Compound & Space group & Case & Theory & Remark & Result & observed \\
\hline
CaSrNCl & R3m & +3.6% biaxial strain in the (0001) plane & GGA-PBE & - & energy relative to the unstrained cell 20.07 meV/atom; mean in-plane stress, positive in tension 3.980 GPa & - \\
TiMoWSi$_{3}$ & Amm2 & - & GGA-PBEsol & - & volume 14.1 Å³ per atom & - \\
In$_{3}$BP$_{3}$Sb & P3m1 & - & PET-OMat-S (machine-learned potential) & - & formation energy 0.21 eV per atom & - \\
Mo$_{4}$S$_{3}$Se$_{4}$Te & Pm & - & LDA & - & calculated band gap 0.48 eV & - \\
TlMgAg$_{4}$La$_{2}$ & P4/mmm & - & r²SCAN & - & density of states within about 0.2 eV of the Fermi level 0.690 states/eV per atom & - \\
SnSb$_{2}$Te$_{4}$ & - & ultrathin sheet & HSE06 & doubtful: the step to a band edge, which was taken from another method's bands, may not hold here & ionization energy 4.93 eV & - \\
WMoO6 & P4cc & +1% biaxial strain in the (001) plane & LDA & doubtful: the result may have an error that comes from the set-up or the analysis & electron effective mass 0.22 electron masses & - \\
Mn$_{2}$Na$_{3}$SbO$_{6}$ & C2/m & - & PBE+U & - & lattice constant a 5.569 Å; lattice constant b 9.619 Å; lattice constant c 5.789 Å; β of the conventional cell 109.0 ° & a = 5.49, b = 9.484, c = 5.711 Å (298 K, powder X-ray diffraction, on the paper's own axes) \\
Al$_{12}$As$_{9}$SbP$_{2}$ & Pm & +2.4% biaxial strain in the (010) plane & GGA-PBE & doubtful & electron effective mass 0.17 electron masses & - \\
ordered Sb$_{2}$Te$_{1.5}$Se$_{1.5}$ & Cm & -0.75% biaxial strain in the (001) plane & PET-OMAD-S (machine-learned potential) & - & energy relative to the unstrained cell 0.393 meV/atom; mean in-plane stress, positive in tension -0.301 GPa & - \\
Mg4CdZnAs4 & Pm & -0.5% biaxial strain in the (100) plane & PET-OMat-S+D3(BJ) (machine-learned potential) & - & volume 20.2 Å³ per atom & - \\
MnScO$_{3}$ & P6$_{3}$cm & - & PBE+U & - & lattice constant a 5.917 Å; lattice constant c 11.28 Å & a = 5.826 Å (hexagonal, LuMnO3 type) \\
antifluorite Li$_{2}$Te & Fm$\bar{3}$m & +0.75% uniaxial strain along [001] & PBE0@PBE & - & calculated smallest direct gap 4.537 eV & - \\
TiS & F$\bar{4}$3m & - & MACE-MPA-0 (machine-learned potential) & - & energy relative to the R-3m structure 419.1 meV/atom & - \\
Sc4Se3Te3 & - & sheet & PET-OMAD-S (machine-learned potential) & - & formation energy -1.42 eV per atom & - \\
Nb & Im$\bar{3}$m & - & PW91 & - & density of states within about 0.2 eV of the Fermi level 1.540 states/eV per atom; mean Fermi velocity 5.517 10⁵ m/s; shear modulus (Hill average) 23.05 GPa; Young's modulus (Hill average) 66.19 GPa; elastic constant C11 243.3 GPa; elastic constant C12 135.2 GPa & shear modulus 37.5 GPa (bcc, polycrystal, 298 K, commercial purity), Young's modulus 103 GPa, C11 246 GPa (single crystal, 298 K, adiabatic), C12 134.7 GPa (bcc, single crystal) \\
Tl$_{4}$Pt & Im$\bar{3}$m & - & GGA-PBEsol & doubtful & density of states within about 0.2 eV of the Fermi level 0.623 states/eV per atom & - \\
PtS$_{2}$ & Fd$\bar{3}$m & - & GGA-PBE & - & volume 21.5 Å³ per atom & PtS2 (P-3m1): volume 18.26 Å³/atom (diffraction) \\
wurtzite GeC & P6$_{3}$mc & started as wurtzite & r²SCAN & - & volume 11.9 Å³ per atom & - \\
β-InSe & - & +0.8% biaxial strain in the (0001) plane & MACE-MPA-0+D3(BJ) (machine-learned potential) & without LO-TO splitting & highest zone-center phonon 218 cm⁻¹ & unstrained InSe (P63/mmc): highest zone-centre phonon 226.7 cm⁻¹ (single crystal, Raman) \\
HfZr3O8 & P2 & - & GGA-PBE & - & elastic Debye temperature 472.4 K & - \\
InLaNb2O7 & I-4m2 & - & SevenNet-l3i5 (machine-learned potential) & - & formation energy -2.54 eV per atom & - \\
Mg2Zn2S3Se & P3m1 & - & r²SCAN & - & electron effective mass 0.22 electron masses & - \\
MoWN$_{3}$F$_{3}$ & Cm & - & PET-OMat-S (machine-learned potential) & - & lowest optical phonon at the zone centre (negative if imaginary) 51.27 cm⁻¹ & - \\